Calculated properties

Compound, Symmetry, Case, Functional, Result, observed
Ag2ZnSiS4, P1, -, r2SCAN, E_f -0.6 eV atom⁻¹, -
Si2Sb2Te, P2/c, -, r2SCAN+rVV10, E_f 0.0 eV atom⁻¹, -
rhombohedral AuScTe₃, R-3m, -, r2SCAN+rVV10, mass density 7.11 g/cm^3; ΔE vs. competing phases 114 meV atom⁻¹; E_coh 3.75 eV atom⁻¹; density of states at the Fermi level 0.21 per eV per atom, -
triclinic Cu₃VO₆, P-1, -, r2SCAN, highest magnetic moment on any atom 0.61 μ_B; saturation magnetic polarisation J_s 0.00 T; energy gain of the FM state over the most stable alternative spin configuration -11 meV per magnetic atom, -
monoclinic FeGa₂Ge, P2₁/c, -, r2SCAN, highest magnetic moment on any atom 0.82 μ_B; saturation magnetic polarisation J_s 0.00 T; unsigned degree of spin polarisation at E_F 0.00 %; energy gain of the FM state over the most stable alternative spin configuration -5.2 meV per magnetic atom, -
monoclinic La₉Cr₂Ti₄N₁₈, C2/m, -, r2SCAN, E_f -1.5 eV atom⁻¹, -
CaFeAlGe2, P3m1, -, r2SCAN, shear modulus G 36 GPa; elastic modulus 91 GPa, -
hexagonal Mo₂Te₃, P6₃/mcm, -, r2SCAN+rVV10, E_f 0.0 eV atom⁻¹, -
orthorhombic Pb₂TiO₅, Ima2, -, r2SCAN, mass density 8.21 g/cm^3; ΔE vs. competing phases 24 meV atom⁻¹; E_coh 4.99 eV atom⁻¹, -
tetragonal Co₆B, P4/mbm, -, r2SCAN, net magnetization 1.4 μB/atom, -
triclinic Ge₂TcO₆, P1, -, r2SCAN, compression modulus 242 GPa, -
trigonal Fe₂Si, P-3m1, -, r2SCAN, compression modulus 242 GPa, -
orthorhombic NbO₂F, Imma, -, DD-RSH-CAM with spin-orbit coupling, offset of the lowest direct gap above the band gap calculated with DD-RSH-CAM 0.00 eV, -
As2TeSeS, Cc, -, optB86b-vdW, E_f 0.0 eV atom⁻¹, -
wadeite-type K₂TiSi₃O₉, -, -, r2SCAN, cell volume per atom 13 Å³ per atom, volume 13.14 Å³/atom (diffraction)
FeSi, C2/m, (110) surface, r2SCAN, E_vac − E_F 4.8 eV, -
monoclinic CuMgO₂, C2/m, -, r2SCAN+U, E_f -1.9 eV atom⁻¹, -
orthorhombic Mn₅Fe₃C₄, Amm2, (101) surface, r2SCAN, surface energy per unit area 2.4 J/m², -
rhombohedral Ag₃VO₄, R3c, -, DD-r2SCANH with spin-orbit coupling, "bandgap difference (lowest direct − fundamental, DD-r2SCANH) 0.15 eV", -
orthorhombic Mg₂SiO₄, Pbam, -, HSE06, calculated band gap E_g 6.5 eV, "Mg2SiO4 (forsterite, Pnma): band gap 8.7 eV (300 K, normal-incidence specular reflectance)"
hexagonal Zn₃RuO₅, P6₃/mmc, -, r2SCAN, cell volume per atom 11 Å³ per atom, -
LiLaSe2, R-3m, -, HSEsol, net magnetization 0.0 μB/atom, -
orthorhombic Fr₃KPt₂BiSb₃, Pmn2₁, -, r2SCAN+rVV10, mass density 7.27 g/cm^3; ΔE vs. competing phases 6 meV atom⁻¹, -
cubic TiFe₂Zn, Fm-3m, -, r2SCAN, shear modulus G 42 GPa; elastic modulus 113 GPa, -